{"compound": "cubic Mg6TiO8", "space_group": "Fm-3m, No. 225", "system": "under uniaxial strain of +1% in the [001] direction", "method": "PET-OMAD-S (machine-learned potential)", "volume [Å³/atom]": 10}
{"compound": "monoclinic PbGe2Br6", "space_group": "C2/m, No. 12", "method": "mTASK", "onset of strong absorption (10 per μm) [eV]": 4.247, "reflectance at 589 nm [%]": 14.51, "refractive index at 589 nm": 2.231, "extinction coefficient at 589 nm": 0.000, "refractive index at 193 nm": 2.430, "extinction coefficient at 193 nm": 2.026}
{"compound": "tetragonal MnRu2In3", "space_group": "P4/mmm, No. 123", "method": "MS1", "density of states within about 0.2 eV of the Fermi level [states/eV per atom]": 0.414, "spin polarisation near the Fermi level [%]": -23.95, "largest spin moment on one atom [μB]": 3.474}
{"compound": "tetragonal HfMn2Cu", "space_group": "P4/mmm, No. 123", "method": "PET-OMat-S (machine-learned potential)", "lowest optical phonon at the zone centre (negative if imaginary) [cm⁻¹]": 127.1}
{"compound": "hexagonal Ti4C2AsSe", "space_group": "P-6m2, No. 187", "method": "MACE-MPA-0 (machine-learned potential)", "shear modulus (Hill average) [GPa]": 107.9, "Young's modulus (Hill average) [GPa]": 266.8, "elastic constant C11 [GPa]": 303.1, "elastic constant C12 [GPa]": 99.05, "elastic constant C13 [GPa]": 108.0, "elastic constant C33 [GPa]": 283.4}
{"compound": "tetragonal TiZnCd2", "space_group": "P4/mmm, No. 123", "method": "GGA-PBEsol", "remark": "doubtful: differences from other cells or methods may come from unequal k-meshes, smearings or other settings", "elastic constant C44 [GPa]": 60.27}
{"compound": "cubic Ba2GaVO6", "space_group": "Fm-3m, No. 225", "system": "in the unit cell of Ba2GaNbO6", "method": "DD-RSH-CAM", "computed band gap [eV]": 3.5}
{"compound": "rock-salt gallium monotelluride", "space_group": "Fm-3m, No. 225", "method": "MACE-MPA-0 (machine-learned potential)", "volume [Å³/atom]": 26, "measured": "GaTe (C2/m): volume = 29.94 Å³/atom (diffraction)"}
{"compound": "Cu2ZnSiS3Te", "space_group": "Amm2", "system": "Cm order with 42% unlike pairs", "method": "vdW-DF2", "remark": "doubtful: it includes the strain energy of another functional's geometry", "energy relative to the Cm order with 50% unlike pairs [meV/atom]": 12.29}
{"compound": "tetragonal CaMgNiGa2", "space_group": "P4/mmm, No. 123", "method": "DFT-LDA", "density of states within about 0.2 eV of the Fermi level [states/eV per atom]": 0.515}
{"compound": "rhombohedral Ag2Fe3Ge", "space_group": "R-3m, No. 166", "method": "GGA-PBEsol", "remark": "not the ground state", "volume [Å³/atom]": 14}
{"compound": "rhombohedral CsCrTe2", "space_group": "R3m, No. 160", "system": "at a pressure of 1.5 GPa", "method": "MN15", "largest spin moment on one atom [μB]": 3.681}
{"compound": "tetragonal V8Au", "space_group": "I4/mmm, No. 139", "method": "GGA-PBEsol", "volume [Å³/atom]": 13}
{"compound": "Sr4Al5La", "space_group": "P4/mmm", "system": "on the lattice of Sr4Mg5La", "method": "r2SCAN+rVV10", "remark": "doubtful", "density of states within about 0.2 eV of the Fermi level [states/eV per atom]": 0.607}
{"compound": "hexagonal Ti6CoS2", "space_group": "P-62m, No. 189", "system": "sheared by +5.4% between the [0001] and [1-100] axes", "method": "r2SCAN-L", "density of states within about 0.2 eV of the Fermi level [states/eV per atom]": 0.672}
{"compound": "hcp Cr", "space_group": "P63/mmc", "method": "HSE06 hybrid DFT", "volume [Å³/atom]": 12, "measured": "Cr (Im-3m): volume = 11.99 Å³/atom (diffraction)"}